{"compound": "L21 FeCo₂Si", "method": "HSE06+D3", "average volume per atom [Å³/atom]": 10.7}
{"compound": "cobalt niobate", "space_group": "Pbcn, No. 60", "method": "HSEsol", "calculated band gap [eV]": 3.50}
{"compound": "Sn₂ZnK₂Se₆", "space_group": "P4/ncc, No. 130", "method": "SCAN", "ΔHf [eV/atom]": -0.81}
{"compound": "delta-cesium lead iodide", "method": "r2SCAN, corrected for spin-orbit coupling", "calculated band gap [eV]": 2.19}
{"compound": "magnesium metasilicate ilmenite", "expt.": "MgSiO3 (enstatite, Pbca): band gap 8.8 eV (300 K, normal-incidence specular reflectance)", "method": "PBE0", "calculated Eg^dir [eV]": 9.05}
{"compound": "B20 cobalt monosilicide", "space_group": "P2₁3, No. 198", "method": "DFT-r2SCAN", "atomization energy per atom [eV/atom]": 5.16}
{"compound": "La2S3", "space_group": "Pnma", "expt.": "Debye temperature 317 K (α)", "method": "RPBE", "longitudinal sound speed cl [km/s]": 4.56, "transverse speed of sound [km/s]": 2.41, "Debye temp. [K]": 270}
{"compound": "AgPdI₃O₉", "space_group": "P-1, No. 2", "system": "geometry: r2SCAN", "method": "G0W0 and the Bethe-Salpeter equation, for the lowest exciton, which may be dark or indirect", "calculated optical (excitonic) gap [eV]": 2.22}
{"compound": "YAG garnet", "expt.": "band gap 6.5 eV", "method": "SCAN", "calculated band gap [eV]": 5.08}
{"compound": "klockmannite copper(II) selenide", "expt.": "volume 19.31 Å³/atom (diffraction)", "method": "r2SCANh", "average volume per atom [Å³/atom]": 19.9}
{"compound": "diamond cubic silicon", "space_group": "Fd-3m, No. 227", "expt.": "shear modulus 67 GPa (polycrystal, 298 K), Young's modulus 165 GPa, Poisson's ratio 0.22 (polycrystal, polysilicon), C11 167.72 GPa, C12 65.23 GPa (single crystal, 298 K), C13 63.9 GPa (single crystal, literature standard; sample axes, axes 1 and 2 not cube axes)", "method": "optB86b-vdW", "G (polycrystalline average) [GPa]": 62.6, "aggregate Young's modulus [GPa]": 153, "orientation-averaged Poisson's ratio": 0.220, "C11 [GPa]": 154, "C12 [GPa]": 59.1, "C13 [GPa]": 59.1}
{"compound": "FePb₄Sb₆S₁₄", "space_group": "P2₁/c, No. 14", "method": "DFT-HSE06", "ΔHf [eV/atom]": -0.41}
{"compound": "vacancy-ordered double perovskite cesium tellurium bromide", "expt.": "volume 35.71 Å³/atom (diffraction)", "method": "DFT-PBE", "average volume per atom [Å³/atom]": 40.4}
{"compound": "Heusler SnVNi₂", "expt.": "volume 13.74 Å³/atom (diffraction)", "method": "DFT-HSE06", "average volume per atom [Å³/atom]": 13.8}
{"compound": "fluorite-type strontium chloride", "space_group": "Fm-3m, No. 225", "expt.": "zone-centre TO phonon 138 cm⁻¹ (single crystal, 300 K, from classical oscillator fit to measured reflectivity, far-infrared reflectivity)", "method": "PBE+D3", "long-wavelength transverse optical (TO) phonon frequency [cm-1]": 139}
{"compound": "rubidium tetrachlorocuprate", "space_group": "Cmce, No. 64", "method": "AM05", "calculated band gap [eV]": 0.19}